DFT results

compound & symmetry & system & measured & method & result \\
\hline
tin(II) oxide (SnO) & - & freestanding sheet, uniaxial strain of +4% in the sheet plane, transverse to the shortest primitive vector & - & HSE06@PBE & electron affinity 2.73 eV \\
SiO2 & I41/amd & -1.6% uniaxial strain along [100] & - & PBE & lowest optical phonon at the zone centre (negative if imaginary) 331.1 cm⁻¹ \\
wurtzite GaP & P63mc & - & GaP (P63mc): band gap 2.19 eV (nanostructure, film, 10 K, photoluminescence excitation) & SCAN & calculated smallest direct gap 1.833 eV \\
α-titanium & - & +1.6% biaxial strain parallel to (0001) & - & PBE & density of states within about 0.2 eV of the Fermi level 1.094 states/eV per atom; energy relative to the unstrained cell 3.513 meV/atom; mean in-plane stress, positive in tension 3.080 GPa \\